ScAlN2 (scandium aluminum nitride) (No. 123), -0.8% biaxial strain in the (001) plane by DD-r²SCANH → calculated smallest direct gap 1.743 eV
rock-salt SrO (Fm-3m), at 4 GPa by PBEsol → volume 16.3 Å³ per atom [measured: SrO (Fm-3m) at ambient pressure: volume = 17.18 Å³/atom (diffraction)]
HfPt2 intermetallic (No. 139) by TM → formation energy -0.99 eV per atom
SrCaPt3Zn (R3m), +1.5% uniaxial strain along [1-100], other dimensions held by MACE-MPA-0 (machine-learned potential) → lowest optical phonon at the zone centre (negative if imaginary) 70.90 cm⁻¹